Computed values

Formula  Space group  experimental value  Method  Remark  Largest local spin magnetic moment μ_spin [Bohr magnetons]
LiCrS2  P-3m1, No. 164  ordered moment = 2.26 μB (powder, for Cr, neutron diffraction)  r2SCAN meta-GGA  not the ground state  2.835